DFT results

compound & space group & case & theory & remark & result & experimental value \\
\hline
rhombohedral O3 Y2 & R$\bar{3}$c & (0001) plane strained biaxially by -1.5% & DFT-PBE & doubtful & hole conductivity effective mass (directional harmonic mean) 1.945 m_0 & - \\
cubic ZrOS & - & (001) plane strained biaxially by +2.25% & DFT (r2SCAN) & - & hole conductivity effective mass (directional harmonic mean) 0.675 m_0 & - \\
orthorhombic Hf1 O8 Si2 Sn1 & Pmmm & - & DFT-PBE & - & hole conductivity effective mass (directional harmonic mean) 2.069 m_0 & - \\
trigonal C2 Si1 Zr1 & P3m1 & - & DFT (LDA) & - & hole conductivity effective mass (directional harmonic mean) 1.157 m_0 & - \\
monoclinic Al1 O7 Sc1 Si2 & C2 & - & DFT-PBE & doubtful & hole conductivity effective mass (directional harmonic mean) 2.721 m_0 & - \\
rhombohedral ordered AlP$_{0.5}$As$_{0.5}$ & R3m & - & DFT-PBE & - & hole conductivity effective mass (directional harmonic mean) 0.277 m_0 & - \\
monoclinic Ag$_2$CO$_3$ & - & -2.4% [010] uniaxial strain & GLLB-SC & - & hole conductivity effective mass (directional harmonic mean) 1.184 m_0 & - \\
orthorhombic Hf1 O9 Pb3 Zr2 & Cmmm & - & DFT-PBEsol & doubtful & hole conductivity effective mass (directional harmonic mean) 0.476 m_0 & - \\
MgSnS2 & P4/nmm & at 2 GPa & DFT (LDA) & - & hole conductivity effective mass (directional harmonic mean) 0.886 m_0 & - \\
AuLuCl4 & C2/m & - & RPBE & doubtful & hole conductivity effective mass (directional harmonic mean) 1.876 m_0 & - \\
rhombohedral ordered Rb$_{0.5}$Na$_{0.5}$O$_4$I & R$\bar{3}$m & - & mBJ & doubtful & hole conductivity effective mass (directional harmonic mean) 5.657 m_0 & - \\
monoclinic Cu2 Mg1 O4 Ti1 & C2/m & +3% biaxial strain in (100), no Poisson relaxation & DFT-PBE & doubtful & hole conductivity effective mass (directional harmonic mean) 4.000 m_0; strain energy per atom 14.26 meV/atom & - \\
cubic Lu2 O7 Si2 & Fd$\bar{3}$m & -1% [110] uniaxial strain & MS2 & doubtful & hole conductivity effective mass (directional harmonic mean) 1.335 m_0 & - \\
rhombohedral K1 Li1 Nb1 O6 Sb1 & R3 & - & DFT-PBE & - & hole conductivity effective mass (directional harmonic mean) 2.253 m_0 & - \\
monoclinic Li1 Mn1 O2 & P2/c & pressurized to 2 GPa & DFT-PBE & - & hole conductivity effective mass (directional harmonic mean) 0.833 m_0; maximum spin magnetic moment on a single atom 3.431 μB & Li1 Mn1 O2 (Pmmn) at ambient pressure: ordered moment = 3.69 μB (for Mn, 11 K, neutron powder diffraction) \\
trigonal Ge1 Mg1 N1 P1 & P3m1 & +1% [11$\bar{2}$0] uniaxial strain & DFT-PBEsol & - & hole conductivity effective mass (directional harmonic mean) 0.317 m_0; strain energy per atom 0.787 meV/atom; uniaxial tensile stress (negative in compression) 1.487 GPa & - \\